B3Cu3MgNi9Tb2 (R-3m, No. 166), C at an interstitial site | DFT (r2SCAN) (remark: in a cell of 36 atoms) | E_bind (single C interstitial) -2.17 eV | partial atomic volume of a single added C atom 9.3 Å³
ErRbS2 (R-3m, No. 166) | DFT (r2SCAN) | atomic volume 26.7 Å³/atom [observed: volume 26.67 Å³/atom (293 K, diffraction)]
AgB3O5 (P2_12_12_1, No. 19) | DFT (r2SCAN) | ε_∞ (r2SCAN) 2.66
Cu23Y6 (Fm-3m, No. 225) | DFT (r2SCAN) | K_0 106 GPa
2H-CuFeO2 (P63/mmc) | DFT (r2SCAN) | largest atomic magnetic moment 3.86 μB | magnetisation μ_0M 0.00 T | lowest energy among non-FM spin configurations, referenced to FM -36.4 meV per magnetic atom [observed: CuFeO2 (delafosite, R-3m): ordered moment 4.4 μB (for Fe); CuFeO2 (delafossite, rhombohedral, R-3m): saturation moment per atom 1.25 μB (powder, in a saturating field, 8 K, pulsed-field magnetization)]
B2W (R-3m, No. 166), spin-restricted | DFT (r2SCAN) | atomic volume 9.3 Å³/atom [observed: B2W (P6/mmm): volume 8.03 Å³/atom (diffraction)]
Sb2TbY (P4/mmm, No. 123), temperature: 1200 | PET-OMat, by classical dynamics | mean linear thermal expansion coefficient from 300 to 1200 K by molecular dynamics with a universal interatomic potential 11.7 ppm/K
Li3Cu(SO4)2·2H2O (P1, No. 1) | DFT (r2SCAN) | K_0 27 GPa
Al7Ru5Y (Imm2, No. 44) | DFT (PBEsol) | modulus of rigidity (G) 69 GPa | Young modulus 181 GPa
Tm2Ru2Sn (P4/mbm) | DFT (r2SCAN) | atomic volume 20.4 Å³/atom
Co2CuNi2 (P-3m1, No. 164) | DFT (r2SCAN) | E_f 0.01 eV/atom
GaSb3Sr3(100) surface (P2_1/c, No. 14) | r²SCAN+rVV10 | surface energy 0.63 J/m²